GeRh (No. 194) by PET-OMat-S (machine-learned potential) -> E$_{f}$ -0.48 eV per atom [observed: GeRh (Pnma): formation enthalpy -113.8 kJ/mol (direct synthesis calorimetry)]
GaInN$_{2}$ (No. 8), uniaxial strain ∥ [100]: +0.8% by PET-OMat-S (machine-learned potential) -> atomic volume 13.9 Å^3/atom
AlO$_{6}$V$_{3}$ (No. 146), +2.4% [0001] uniaxial strain, lateral dimensions fixed by PBE -> magnetic moment per atom 0.60 μB per atom
AgF$_{2}$Na (No. 156) by r²SCAN -> atomic volume 13.2 Å^3/atom
PtSeTe (No. 156), +2% [1$\bar{1}$00] uniaxial strain, lateral dimensions fixed by r2SCAN+D3(BJ) -> mean NN distance 2.609 Å, minimum distance from Se to its nearest neighbors 2.589 Å, longest Se–neighbour distance in the first coordination sphere 2.610 Å
BrPb$_{2}$Sb (No. 156), using the Pb$_{2}$SbI cell parameters by PBE -> elastic stiffness constant C$_{11}$ 27.84 GPa, elastic stiffness constant C$_{12}$ 9.52 GPa, elastic stiffness constant C$_{13}$ 3.32 GPa, elastic stiffness constant C$_{33}$ -0.46 GPa, elastic stiffness constant C$_{44}$ -0.11 GPa
In4AlSb5 (R3m) by vdW-DF -> atomic volume 37.5 Å^3/atom
CNaSbTi$_{2}$ (No. 123) by PBEsol -> atomic volume 16.1 Å^3/atom
O$_{4}$Sn$_{3}$Zn (No. 107) by MACE-MPA-0+D3(BJ) (machine-learned potential) (remark: without LO-TO splitting) -> highest phonon wavenumber at q = 0 (without LO–TO splitting) 539 cm-1
Al$_{5}$AsNP$_{3}$ (No. 44) by PBEsol (remark: doubtful) -> reciprocal of the direction-averaged inverse hole effective mass 0.339 m0
BaDyO$_{6}$SbSr (No. 216) by PBE -> atomic volume 15.2 Å^3/atom
C$_{3}$Si$_{5}$ (No. 8) by PBEsol -> near-Fermi-level density of states (DOS, window half-width ≈ 0.2 eV) 0.109 states/eV per atom
Fe3Co (Cmmm), -3% uniaxial strain along [010] by LDA -> magnetic moment per atom 2.25 μB per atom [observed: unstrained Fe0.75Co0.25 (alloy, Im-3m): saturation moment per atom 2.45 μB (magnetization)]
Bi$_{2}$Ni$_{3}$Sn$_{2}$ (No. 12), (001) plane strained biaxially by +3% by r²SCAN -> atomic volume 19.9 Å^3/atom
Al (Fm-3m) by PBEsol -> elastic stiffness constant C$_{44}$ 38.81 GPa [observed: C44 28.5 GPa (fcc)]
FeSe, 2D slab, uniaxial strain of -1% parallel to the shortest primitive vector by PBE (remark: doubtful; without LO-TO splitting) -> highest phonon wavenumber at q = 0 (without LO–TO splitting) 332 cm-1
GePtZr (No. 215) by vdW-DF -> near-Fermi-level density of states (DOS, window half-width ≈ 0.4 eV) 0.686 states/eV per atom
Ba$_{2}$O$_{6}$RuTi (No. 225), input structure in space group I4/m by HSE06 (remark: doubtful) -> maximum spin magnetic moment on a single atom 1.197 μ_B
GaO$_{3}$Y (No. 156) by PBE (remark: doubtful) -> ε$_{s}$ 13.7
NaNbO3 (R3m), +6.75% shear strain between [1-100] and [11-20] by PBEsol (remark: doubtful: the cells may differ in a second way, such as a distortion that only some of them made, so their differences needn't come from the stated change) -> average electron effective mass 0.48 m0
HfTiO4 (C2/m), +1.6% biaxial strain in the (001) plane by PET-OMAD-S (machine-learned potential) -> E$_{strain}$ 5.646 meV/atom, mean in-plane stress σ$_{∥}$ (positive = tensile) 4.490 GPa
Al$_{2}$Zr (No. 70) by PBEsol -> E$_{f}$ -0.22 eV per atom [observed: Al2Zr (P63/mmc): formation enthalpy -147 kJ/mol (give or take 0.024, at 298 K, from a review of thermodynamic studies)]
Mo3Si (Fm-3m) by PBE -> E$_{f}$ -0.06 eV per atom [observed: Mo3Si (Pm-3n): formation enthalpy -27.82 kcal/mol, or -0.3016 eV/atom (298 K)]
MgS$_{6}$Zn$_{5}$ (No. 8) by rSCAN -> calculated band-gap energy 2.74 eV
NiAs-type MoN by RPBE -> atomic volume 10.2 Å^3/atom [observed: MoN (P63mc): volume 10.01 Å³/atom (diffraction)]
Mo2SeTe3 (P3m1), -1.5% biaxial strain in the (0001) plane by PBE+D3(BJ) -> atomic volume 22.4 Å^3/atom
Br$_{3}$Ti, 2D slab by r²SCAN -> maximum spin magnetic moment on a single atom 0.900 μ_B
As$_{2}$Mg$_{3}$P$_{2}$Sb$_{2}$ (No. 35), uniaxial strain ∥ [010]: -0.5% by r²SCAN -> longest As–neighbour distance in the first coordination sphere 2.786 Å, mean ε$_{trans}$ 0.183 %
AlBGa$_{2}$N$_{4}$ (No. 8), at p = 4.5 GPa by HSE06 -> calculated lowest direct band-gap energy E$_{dir}$ 3.031 eV
AlFe$_{2}$Gd$_{3}$Ge$_{2}$ (No. 63) by PBE+U -> magnetic moment per atom 2.35 μB per atom
HfO$_{6}$Sr$_{2}$Zr (No. 225), at p = 5 GPa by PBEsol -> atomic volume 13.6 Å^3/atom
GeO$_{4}$Si (No. 5), (001) plane strained biaxially by -3% by PBEsol -> E$_{strain}$ 5.922 meV/atom, mean in-plane stress σ$_{∥}$ (positive = tensile) -2.119 GPa